DFT results

We ran r2SCAN+D3(BJ) on Bi2Se [P-3m1, No. 164] (biaxially strained by +1% in the (0001) plane) and found that its density of states within about 0.4 eV of the Fermi energy is 0.517 states/eV per atom and its mean in-plane stress (negative in compression) is 0.595 GPa.
We ran GFN1-xTB (tight binding) on Si [C2/m, No. 12] (+2.4% uniaxial strain parallel to [100]) (remark: without LO-TO splitting) and found that its maximum zone-center phonon frequency (no LO-TO splitting) is 460 1/cm. When unstrained Si (diamond cubic, Fd-3m) is measured, the highest zone-centre phonon is 520.4 cm⁻¹ (Raman spectroscopy).
We ran DFT (PBE) on ZrGeO4 [P-4m2, No. 115] and found that its mean atomic volume is 11 Å³/atom. Experimentally, ZrGeO4 (I41/a) has a volume of 10.41 Å³/atom (diffraction).
We ran MACE-MPA-0+D3(BJ) (machine-learned potential) on CrNbF6 [I4/mmm, No. 139] (biaxially strained by +4.5% in the (001) plane) and found that its mean atomic volume is 18 Å³/atom. As measured, unstrained CrNbF6 (I4/mmm) has a volume of 16.22 Å³/atom (293 K, diffraction).